Computed values

- double perovskite Cs2NaYBr6: MACE-MPA-0 (machine-learned potential) mean atomic volume 38 Å^3/atom; vs observed: volume = 36.12 Å³/atom (diffraction)
- Gd6Ni16Ge7 (Fm-3m): PBE+U mean atomic volume 15 Å^3/atom
- ScPdZn (Cmcm): DFT-PBEsol mean atomic volume 17 Å^3/atom
- TiTa (Pm-3m): DFT-r2SCAN mean atomic volume 17 Å^3/atom